CdSnPSb (P1, no. 1) was studied in r²SCAN, where its cell length a equals 6.256 Å, its b-axis length equals 6.256 Å and its length of lattice vector c equals 7.467 Å.

Within r²SCAN, Zn_Co (next to 10 Co and 2 W) in WCo8 (I4/mmm, no. 139) (1-in-24 replacement) is found to have a cell length a of 7.563 Å, a length of lattice vector c of 3.570 Å, an avg. dopant–NN distance (12 neighbors) of 2.571 Å and a relative variation of the volume per atom of 0.556 %.

TaWS2Se2 (R3m, no. 160) was studied in r²SCAN+D3(BJ), where its cell length a equals 3.310 Å and its length of lattice vector c equals 37.70 Å.

Hf5Zn (P4/mmm) was studied in r²SCAN, where its cell length a equals 3.182 Å and its length of lattice vector c equals 12.44 Å.

Within r²SCAN, Sc3NbPd12 (P4/mmm, no. 123) is found to have a cell length a of 3.960 Å and a length of lattice vector c of 15.88 Å.

Ca3Ir4Ge4 (I-43m, no. 217) was studied in r²SCAN, where its cell length a equals 7.582 Å. Measurements on Ca3Ir4Ge4 (I-43m) find a = 7.582 Å (diffraction).

Y_Ru in SrRu2O6 (P-31m, no. 162) (16.7% Y-doped) was studied in r²SCAN, where its cell length a equals 5.312 Å, its length of lattice vector c equals 5.225 Å, its avg. dopant–NN distance (6 neighbors) equals 2.225 Å and its relative variation of the volume per atom equals 4.003 %.

Within GGA-PBEsol, La substituting for Ra in Ra2VNbO6 (I4/mmm) (1 in 6) (remark: not the ground state) is found to have a cell length a of 5.720 Å, a length of lattice vector c of 8.053 Å, an avg. dopant–NN distance (12 neighbors) of 2.775 Å and a relative variation of the volume per atom of -1.101 %.